Calculated properties

In experiments on InTe (Fm-3m), the volume is 29.22 Å³/atom (diffraction). With r2SCAN meta-GGA, we obtain for InTe (space group R3m) a volume of 37.5 Å³ per atom.
With HSE06 hybrid DFT, we obtain for Ga3AlO6 (space group P-1) a volume of 10.2 Å³ per atom.